Within DFT-PBEsol, a 2D sheet of Al2ZnSe4 (keeping the ZnAl2S4 lattice) is found to have a mean NN distance of 2.365 Å, a thickness d from the bottommost to the topmost atom of 9.798 Å and an average Se-site bond length (first coordination sphere) of 2.385 Å.
Mo4SSe4Te3 (space group P3m1) (biaxial ε_∥ = +2%, (0001) plane) was studied in r2SCAN+rVV10, where its atomic volume equals 22.7 Å³ per atom.
Within DFT (LDA), MoSnMn2O7 (space group Cm) (remark: doubtful: the gap is so narrow that the bands may be inverted) is found to have a hole eff. mass (directional harmonic avg.) of 1.594 m_0.
Zn4MgO5 (space group R3m) (biaxial ε_∥ = -1.5%, (0001) plane) was studied in PET-OMAD-S (machine-learned potential), where its atomic volume equals 11.6 Å³ per atom.
Al2Ga2As3Sb (space group Pm) was studied in DFT (LDA), where its softest optical mode frequency at q = 0 (negative if unstable) equals 56.85 cm-1.
NaCrO2 (space group C2/m) (+3% biaxial strain in the (001) plane) was studied in DFT-PBEsol, where its hole eff. mass (directional harmonic avg.) equals 2.417 m_0, its largest single-site spin moment (m_max) equals 2.731 Bohr magnetons, its strain energy equals 15.65 meV per atom and its mean biaxial stress (tension positive) equals 8.380 GPa.
In4Se3S (space group Cm) (+3% biaxial strain in the (100) plane) was studied in PET-MAD-S 1.6+D3(BJ) (machine-learned potential), where its atomic volume equals 29.6 Å³ per atom.
In the lab, unstrained Si (Fd-3m) shows a volume of 20.02 Å³/atom (diffraction). open-framework Si (Si24) (biaxial ε_∥ = -0.75%, (001) plane) was studied in spline MEAM (force field), where its atomic volume equals 20.9 Å³ per atom.
Within Stillinger-Weber (force field), ZnCdS2 (space group P3m1) (+3% strain along [11-20], no Poisson relaxation) is found to have a strain energy of 8.350 meV per atom and an axial stress under uniaxial loading (tensile positive) of 3.961 GPa.
Within DFT (LDA), 2H-WTe2 (space group P6_3/mmc) is found to have a c33 of 53.81 GPa, a c44 of 27.68 GPa and a ν (Hill average) of 0.164.
H2SeO4 (space group P212121) was studied in rev-vdW-DF2, where its calculated band gap E_g equals 3.21 eV.
Within PET-OMat-S+D3(BJ) (machine-learned potential), Al5GaAs6 (space group Pmm2) (biaxial ε_∥ = -3%, (001) plane) is found to have a strain energy of 14.43 meV per atom and a mean biaxial stress (tension positive) of -3.515 GPa.